crystal; space group; case; measured; method; remark; result
CoNiTe4; C2/m; (010) surface, 3.8 Å film; -; DFT-PBEsol; -; electronic DOS in a window of about ±0.2 eV centered on the Fermi energy 0.803 states/eV per atom
Mg1 Te5 Y4; I4/m, no. 87; (001) surface plane, t_film = 9.1 Å; -; DFT-PBEsol; -; WF 2.91 eV
ordered PbS0.5Se0.5; I4_1/amd, no. 141; (110) surface plane, t_film = 4.2 Å; bulk PbS0.5Se0.5 (alloy, Fm-3m): band gap = 0.33 eV (300 K); DFT-r2SCAN; -; computed minimum direct energy gap 2.093 eV
Co2 Ni4 Pd1; R-3m, no. 166; (11-20) surface plane, t_film = 3.8 Å; -; DFT-r2SCAN; -; "electronic DOS in a window of about ±0.2 eV centered on the Fermi energy 0.997 states/eV per atom; spin polarisation in the vicinity of the Fermi level -66.49 %; maximum spin magnetic moment on a single atom 2.154 Bohr magnetons"
Ag1 Cu1; P4/nmm, no. 129; (100) surface plane, t_film = 8.5 Å; -; PET-MAD-S 1.6 (machine-learned potential); -; surface energy γ 1.32 J/m²
Hg3 S2 Se1; Cc, no. 9; (010) surface plane, t_film = 6.3 Å; -; SevenNet-l3i5 (machine-learned potential); -; surface energy γ 0.16 J/m²
Ba2 Mo1 O4; I4/mmm, no. 139; neutral interstitial boron (B_i), simulation box of 35 atoms; -; DFT-PBEsol; -; electronic DOS in a window of about ±0.4 eV centered on the Fermi energy 0.355 states/eV per atom
Mo4 Ta5; I4/mmm, no. 139; (100) surface plane, t_film = 14.5 Å; -; DFT-HSE06; doubtful: it includes the strain energy of another functional's geometry; surface energy γ 3.72 J/m²
La2Se3S; Imm2; -; -; DFT-HSE06; -; cell volume per atom 28.9 A^3/atom
C4 Hf1 Ti2 W1; R-3m, no. 166; substitutional nitrogen impurity at the carbon site (NC) (next to 3 Hf and 3 Ti), sublattice concentration 1/16; -; r2SCAN+SOC; doubtful: the cells may differ in a second way, such as a distortion that only some of them made, so their differences needn't come from the stated change; electronic DOS in a window of about ±0.4 eV centered on the Fermi energy 0.219 states/eV per atom
potassium trichloride (KCl3); P-1, no. 2; (001) surface plane, t_film = 7.6 Å; -; DFT-PBEsol; -; computed minimum direct energy gap 2.800 eV
C4 Ge2 Pb1 Si3 Sn2; P1, no. 1; -; -; PET-OMat-S (machine-learned potential); -; formation enthalpy 0.62 eV atom⁻¹